As measured, MgF2 (P42/mnm) has a volume of 10.73 Å³/atom (diffraction). With r2SCAN, we obtain for rutile MgF2 (space group P42/mnm) a mean atomic volume of 10.7 Å³ per atom. With PET-OMat-S (machine-learned potential), we obtain for Ru2Ni3 (space group Immm, No. 71) a mean atomic volume of 12.0 Å³ per atom. Calculations on Sr3Fe2O4Br2 (space group I4/mmm) with r2SCAN yield a mean atomic volume of 17.7 Å³ per atom. Calculations on In2Au2Al3Sb7 (space group R3m, No. 160) with r2SCAN yield a ΔEf of -0.12 eV per atom. With PBEsol, we obtain for ordered Zn0.5Cd0.5Te (space group P-4m2, No. 115) a mean atomic volume of 31.0 Å³ per atom. Calculations on SbNO2F6 (space group Cmmm) (at 4 GPa) with DD-r2SCANH yield a computed band gap of 9.66 eV. Measurements on NiO (Fm-3m) find an ordered moment of 2 μB (rock salt, for Ni). Calculations on NiO (space group Fm-3m, No. 225) with r2SCAN (remark: not the ground state) yield a highest spin moment of any atom of 1.694 Bohr magnetons. Calculations on Rb2Ag2HfSe4 (space group C222, No. 21) with HSE06 yield a computed Eg (direct) of 3.059 eV and a median optical excitation energy of 6.495 eV. Calculations on MgCoMn2B (space group P4/mmm) with r2SCAN yield a computed band gap of 0.00 eV. Calculations on MoF6 (space group Im-3m) (at 6 GPa) with vdW-DF yield a computed band gap of 3.86 eV. With PBEsol, we obtain for Mg3Zn4Se7 (space group R3m, No. 160) a CBM effective mass of 0.13 m0. With evGW0@PBEsol, we obtain for NaF5 (space group I41/amd, No. 141) (at 10 gigapascals) a computed band gap of 1.78 eV. In the lab, NbN (Fm-3m) at ambient pressure shows a volume of 10.52 Å³/atom (diffraction). With PET-MAD-S 1.6 (machine-learned potential), we obtain for zinc-blende NbN (at 1.5 gigapascals) a mean atomic volume of 13.3 Å³ per atom. Calculations on Pt2NiCuAl6 (space group Amm2, No. 38) with r2SCAN yield a ΔEf of -0.62 eV per atom. With optB88-vdW, we obtain for Hf4AgIn3 (space group I4/mmm, No. 139) a near-Fermi-level density of states (DOS, window half-width ≈ 0.2 eV) of 0.773 states/eV per atom. Calculations on Hf2TiSe4Te2 (space group C2/m, No. 12) with r2SCAN-L (remark: doubtful: it includes the strain energy of another functional's geometry) yield a ΔEf of -1.21 eV per atom. Calculations on MnGa2SbO8 (space group Cmmm, No. 65) with TM (remark: doubtful: it includes the strain energy of another functional's geometry) yield a ΔEf of -1.69 eV per atom. With LDA, we obtain for AgCd6Sn (space group P4/mmm, No. 123) (remark: doubtful) a near-Fermi-level density of states (DOS, window half-width ≈ 0.2 eV) of 0.326 states/eV per atom. Calculations on CrTiTaC3 (space group Imm2) with PBEsol yield a mean atomic volume of 9.8 Å³ per atom. With r2SCAN, we obtain for Mo3Ag4Cu (space group P2/m, No. 10) a reflectance at 589 nm of 60.52 %, a real refractive index (589 nm) of 3.330, an optical extinction coefficient at a wavelength of 589 nm of 3.872, a real refractive index (193 nm) of 1.287 and an optical extinction coefficient at a wavelength of 193 nm of 1.976. Calculations on VOH3 (space group Aem2, No. 39) with rev-vdW-DF2 yield a near-Fermi-level density of states (DOS, window half-width ≈ 0.2 eV) of 0.235 states/eV per atom, a DOS spin polarization near EF of 99.80 % and a highest spin moment of any atom of 1.862 Bohr magnetons. Calculations on ordered Ge0.5Si3.5C (space group Imm2, No. 44) with PBEsol yield a density of 3.142 g/cm^3, a mean NN distance of 2.082 Å, a lattice parameter a of 3.442 Å, a unit cell dimension b of 18.38 Å, a lattice parameter c of 4.899 Å and an average distance from the Ge site to its 4 nearest neighbors of 2.328 Å. Calculations on ordered Ba0.25Sr0.75ZrO3 (space group Amm2, No. 38) with r2SCAN yield a ΔEf of -3.64 eV per atom. With rVV10, we obtain for BiBr3 (space group R-3, No. 148) a direction-averaged hole mass mh (harmonic mean) of 1.770 m0, a modulus of rigidity (Hill average) of 6.32 GPa, an E_Hill of 16.38 GPa, an elastic modulus C11 of 23.43 GPa and an elastic modulus C12 of 10.61 GPa.